Formula	Symmetry	System	Functional	Remark	ω_max(Γ) [1/cm]	experimental value
In4GaAlSb6	P3m1	-	DFT-r2SCAN	without LO-TO splitting	309	-
Ga3AlAs2Bi2	No. 8	on the lattice of Ga3AlAs2Sb2	DFT-r2SCAN	without LO-TO splitting	371	-
Hf3Nb3C4	P3m1	-	MACE-MPA-0 (machine-learned potential)	without LO-TO splitting	581	-
NaCdSb	No. 62	-0.8% biaxial strain in the (001) plane	DFT-PBEsol	without LO-TO splitting	156	-
NbRuCoAl	No. 99	-1.6% biaxial strain in the (001) plane	SevenNet-0 (machine-learned potential)	doubtful: it relaxed to a cell whose proportions differ from the given one's by over 8%; without LO-TO splitting	317	-
Zn3SnTe4	No. 123	-	PET-OMAD-S (machine-learned potential)	without LO-TO splitting	143	-
1T-NbTe2	P-3m1	+3% biaxial strain in the (0001) plane	vdW-DF-C09	without LO-TO splitting	241	unstrained NbTe2 (monoclinic distorted 1T, C2/m): highest zone-centre phonon 254.1 cm⁻¹ (Raman spectroscopy)
CdCl2-type NiCl2	No. 166	-	PET-OMat-S+D3(BJ) (machine-learned potential)	without LO-TO splitting	262	-
Ga2PSb	P-4m2	+3% biaxial strain in the (001) plane	PBE+D3(BJ)	without LO-TO splitting	313	-
ZrTa2C3	P-3m1	+2.4% uniaxial strain along [0001]	DFT-PBEsol	without LO-TO splitting	649	-
Ti2NCl	No. 187	-	PET-OMAD-S (machine-learned potential)	without LO-TO splitting	487	-
cubic ReO3	No. 221	+1% biaxial strain in the (110) plane	WC	without LO-TO splitting	735	-
Na6CSe	No. 47	-	PET-OMAD-S (machine-learned potential)	without LO-TO splitting	307	-
GeSi3	No. 166	-	DFT-PBEsol	without LO-TO splitting	522	Si0.75Ge0.25 (diamond-type random alloy, Fd-3m): highest zone-centre phonon 502 cm⁻¹ (film, 300 K, Raman scattering)
WSTe	P-6m2	-	PBE+D3(BJ)	without LO-TO splitting	403	-
ZnFeO2	No. 123	-	PET-OMat-S (machine-learned potential)	without LO-TO splitting	464	-